Simulation summary

[hybrid DFT (HSE06)] Mn2S2TeSe [Pm, no. 6], 1 + 1 superlattice: total magnetic moment per atom = 1.1 Bohr magnetons per atom
[LAK] MnFeS2O8 [C2/m], 1 + 1 superlattice: total magnetic moment per atom = 0.8 Bohr magnetons per atom
[LDA+U] VCsI3 [P63/mmc, no. 194]: total magnetic moment per atom = 0.6 Bohr magnetons per atom
[DFT (r2SCAN)] CoRu2Mo [P-6m2, no. 187]: total magnetic moment per atom = 0.0 Bohr magnetons per atom
[DFT (PBEsol)] Heusler SnCo2V: total magnetic moment per atom = 0.7 Bohr magnetons per atom [lab value: saturation moment per atom 0.3 μB (L2_1)]
[DFT (PBE)] Eu2SeTe [P4/mmm, no. 123]: total magnetic moment per atom = 3.5 Bohr magnetons per atom
[DFT (PBE)] HgFeSb2 [P-3m1, no. 164]: total magnetic moment per atom = 0.3 Bohr magnetons per atom
[DFT-LDA] AuAgCo2Fe4 [Pmmm, no. 47], 1 + 1 superlattice: total magnetic moment per atom = 1.7 Bohr magnetons per atom
[DFT (PBE)] MnCdS2 [P3m1, no. 156]: total magnetic moment per atom = 1.2 Bohr magnetons per atom
[WC] Cu3Pt2Co [P3m1, no. 156]: total magnetic moment per atom = 0.3 Bohr magnetons per atom
[DFT (PBE)] L10 FePt [P4/mmm, no. 123]: total magnetic moment per atom = 1.6 Bohr magnetons per atom [lab value: net moment 1.7 μB/atom]
[WC] RuFeBi2O6 [R3, no. 146], 1 + 1 superlattice: total magnetic moment per atom = 0.4 Bohr magnetons per atom
[PBE+U] TaVO4 [I-4m2, no. 119]: total magnetic moment per atom = 0.3 Bohr magnetons per atom
[DFT (PBE)] MnNiSeTe [P3m1]: total magnetic moment per atom = 0.8 Bohr magnetons per atom
[HSEsol] cobalt(II) bromide (CoBr2), isolated sheet, two layers, parallel, Br over Co: total magnetic moment per atom = 1.0 Bohr magnetons per atom
[WC] RuMnO3 [R3c, no. 161]: total magnetic moment per atom = 0.6 Bohr magnetons per atom